Computed values

## Na12Au2CuAgO8 (Amm2), -3% biaxial strain in the (001) plane
PBE results
volume: 17.5 Å^3/atom

## CdSiO3 (R-3c)
HSE06@PBE results
calculated E_g: 4.11 eV
lab value: CdSiO3 (P21/c): band gap = 5.1 eV (powder, 10 K, synchrotron UV-VUV luminescence excitation edge)